Simulation summary

[DFT-PBEsol] Mg2Zn2SSe3 (Cm, No. 8): volume = 23.3 Å³ per atom
[DFT-PBEsol] AlIn4GaP4As2 (Cm, No. 8): volume = 24.5 Å³ per atom
[DFT-r2SCAN] MgCdZnSe3 (magnesium cadmium zinc selenide) (Imm2, No. 44): volume = 25.9 Å³ per atom
[DFT-HSE06] Mg4AuCu2Ga intermetallic (C2/m, No. 12): volume = 16.9 Å³ per atom
[MACE-MPA-0+D3(BJ) (machine-learned potential)] CaMgP2TeSe5 (P1, No. 1): volume = 25.7 Å³ per atom
[DFT-r2SCAN] Ti2HfIr2CoAl2 (P-4m2): volume = 14.8 Å³ per atom
[DFT-HSE06] Nb2SnO6 (niobium tin oxide) (C2/c, No. 15): volume = 13.0 Å³ per atom; vs experiment: volume 12.87 Å³/atom (diffraction)
[DFT-r2SCAN] LiRuO3 (lithium ruthenium oxide) (C2/m, No. 12): volume = 10.1 Å³ per atom
[PET-OMAD-S (machine-learned potential)] Y3Rh intermetallic (Pnma, No. 62): volume = 25.9 Å³ per atom
[DFT-PBEsol] TiNb5Ge3 (titanium niobium germanide) (R3, No. 146): volume = 17.6 Å³ per atom
[PET-OMat-S (machine-learned potential)] TiFe3Al2 intermetallic (P4/mmm, No. 123): volume = 12.3 Å³ per atom
[DFT-PBEsol] CsKAg2F6 (cesium potassium silver fluoride) (I422, No. 97): volume = 16.5 Å³ per atom
[PET-OMAD-S (machine-learned potential)] Ta5WPt2 intermetallic (P-4m2, No. 115): volume = 16.6 Å³ per atom
[rVV10] UAs (uranium arsenide) (Fm-3m, No. 225): volume = 25.1 Å³ per atom; vs experiment: volume 23.96 Å³/atom (diffraction)
[rVV10] Te2BiAsCl2 (Cm): volume = 30.8 Å³ per atom
[AM05] TiWCu intermetallic (P4/nmm, No. 129): volume = 14.3 Å³ per atom
[DFT (LDA)] NiCu2Al intermetallic (I-4m2, No. 119): volume = 11.2 Å³ per atom
[DFT-HSE06] Ga8S8Te3Se (Pmm2): volume = 26.0 Å³ per atom
[r2SCAN+D3(BJ)] Pt4S3Se5 (Cm): volume = 20.1 Å³ per atom
[BEEF-vdW] CsRu2As2 (I4/mmm): volume = 25.3 Å³ per atom
[OFR2] Nb2CrB2 (niobium chromium boride) (P4/mbm, No. 127): volume = 11.3 Å³ per atom
[SevenNet-0 (machine-learned potential)] Cu2SiO3 (Cmc21): volume = 12.8 Å³ per atom
[DFT-PBEsol] TiAlNb2C4 (titanium aluminum niobium carbide) (C2/m, No. 12): volume = 10.4 Å³ per atom
[rVV10] Mg2MnI6 (magnesium manganese iodide) (P-31m, No. 162): volume = 34.3 Å³ per atom
[SevenNet-0 (machine-learned potential)] BaSrTi2O6 (P4mm): volume = 13.0 Å³ per atom
[DFT-HSE06] Ru4Pd2Ni2Si7Ge (Cm, No. 8): volume = 13.4 Å³ per atom
[DFT-PBEsol] Ti6Cu4In5Pb intermetallic (Amm2, No. 38): volume = 17.0 Å³ per atom
[r2SCAN+SOC] Ta2W intermetallic (I4/mmm, No. 139): volume = 17.2 Å³ per atom
[DFT-r2SCAN] Ca2SnTe3 (Immm): volume = 32.7 Å³ per atom
[DFT-PBEsol] GaSbO4 (Pnc2, No. 30): volume = 10.7 Å³ per atom
[MACE-MPA-0 (machine-learned potential)] SrPbSSe (R3m, No. 160): volume = 29.2 Å³ per atom
[PET-OMat-S (machine-learned potential)] YMn2Ge2 (I4/mmm): volume = 16.8 Å³ per atom